Calculated properties

Mg2Ti3AlS8 in R-3m, Au substituting for Mg, 1 in 4 / MS1 / density of states within about 0.4 eV of the Fermi energy: 0.256 states/eV per atom / DOS spin polarization near E_F: 96.14 % / total spin moment per cell: 4.999 Bohr magnetons / largest local spin magnetic moment μ_spin: 0.844 Bohr magnetons
La4InCl5 in P-1, neutral Cl interstitial, 30-atom cell / HSE06 / density of states within about 0.4 eV of the Fermi energy: 0.307 states/eV per atom
AuAlS2(110) slab in P2/c, 12.6 Å thick / PBEsol / calculated lowest direct bandgap: 1.076 eV
La5PAs4(010) slab in Immm, 12.2 Å thick / HSE06 (remark: doubtful: this k-mesh is coarse for a metal) / ionization energy: 3.9 eV
Ca3Cu2Zn2P4 in P-3m1, neutral P vacancy (3-fold site), 33-atom cell, from the pure elements / vdW-DF3-opt2 (remark: doubtful: it includes the strain energy of another functional's geometry) / E_form: 4.1 eV
Au7In6Sb2 in P-3m1, (0001) surface, 18.7 Å film / HISS (remark: doubtful: it includes the strain energy of another functional's geometry) / surface energy: 0.3 J m-2
La3Ru2 in R-3c / HSE06 / density of states within about 0.4 eV of the Fermi energy: 0.439 states/eV per atom
Bi2Te3 (bismuth telluride), neutral Bi vacancy (6-fold site) in a sheet, calculated in a cell of 30 atoms / r²SCAN / distance between the outermost atomic planes: 6.558 Å / mean radial displacement of the defect's first coordination shell (positive outward): -0.481 Å / maximum atomic displacement in the host lattice: 2.593 Å
monoclinic Ga2S3 in Cc / HSE06 / mean atomic volume: 22 Å3/atom [experiment: volume 21.34 Å³/atom (294 K, diffraction)]
SrPtH4(001) slab in Immm, 3.5 Å thick / HSE06 / film thickness t from the outermost nuclear positions: 2.349 Å / shortest interatomic distance: 1.648 Å
InGa7As3Sb5 in Pm, P substituting for Sb (site 5 of 5), 1 in 10 / SCAN+rVV10 / calculated electronic gap between occupied and empty levels: 0.000 eV
BaSrZrMnO6 in F-43m / r²SCAN (remark: not the ground state) / formation enthalpy: -3.1 eV/atom
AsP in R-3m, Te substituting for P, 1 in 26 / r2SCAN+rVV10 / substitutional energy: 1.4 eV
TaWS2Se2 in P3m1, neutral Ta vacancy, calculated in a cell of 24 atoms / r2SCAN+rVV10 / density of states within about 0.4 eV of the Fermi energy: 0.248 states/eV per atom
PtPdTeSe3 in Pc, (010) surface, 12.0 Å film / PBEsol / density of states within about 0.2 eV of the Fermi energy: 0.343 states/eV per atom
NbW2Mo3 in Cmmm, (010) surface, 19.0 Å film / r²SCAN / surface energy: 4.2 J m-2